First-principles data

cubic La6LuScO2 (Fm-3m, No. 225), -1% biaxial strain parallel to (001); GGA-PBEsol; lowest optical phonon frequency at Γ (imaginary shown as negative) 47.38 cm-1
cubic MgTaIr2 (Fm-3m, No. 225); rSCAN; density of states within about 0.2 eV of the Fermi energy 0.887 states/eV per atom; ⟨vF⟩ 3.279 10⁵ m/s
Mg3ZnO4 (Pmmm), at 4 GPa; PET-MAD-S 1.6 (machine-learned potential); isotropic average of the lattice thermal conductivity tensor at 300 K 21.98 W/(m K); average κL at 300 K (isotopically pure) 22.96 W/(m K)
cubic red copper oxide (Fd-3m, No. 227); r²SCAN; calculated direct gap Eg,dir 1.276 eV; vs experiment: Cu2O (Pn-3m): band gap = 2.17 eV (0 K)
rock-salt NaCl (Fm-3m); r²SCAN; cell volume per atom 21.8 Å^3/atom; vs experiment: volume = 21.99 Å³/atom (293 K, diffraction)
tetragonal Cd2HgZnTe4 (P-4m2, No. 115); DFT-LDA; elastic tensor component C33 63.05 GPa; elastic tensor component C44 23.08 GPa; Poisson's ratio (Hill) 0.347; speed of sound (longitudinal, polycrystalline) 3.303 km/s; transverse sound velocity vt of the polycrystalline aggregate 1.599 km/s; ΘD (elastic) 169.2 K
tetragonal IrRh3 (P4/mmm, No. 123); GGA-PBEsol; (ρλ)_ab 3.852 10⁻¹⁶ Ω m²; (ρλ)_c 4.207 10⁻¹⁶ Ω m²
Al4GaP3Se3 (Pmm2); HSEsol; bulk modulus 61 GPa
tetragonal YRhSi (P4/nmm, No. 129); HSE; formation energy per atom -1.20 eV atom⁻¹
monoclinic Mg2ZnO3 (Cc, No. 9), -2.4% biaxial strain parallel to (001); r²SCAN; strain energy 11.63 meV atom⁻¹; average in-plane stress (tensile positive) -6.726 GPa
monoclinic Li6YLuSb4 (C2/m, No. 12); PET-OMAD-S (machine-learned potential) (remark: without LO-TO splitting); highest-frequency Γ mode without LO–TO splitting 404 cm-1
tetragonal SrRuCuSi2 (I-4m2, No. 119); DFT-LDA; density of states within about 0.2 eV of the Fermi energy 0.607 states/eV per atom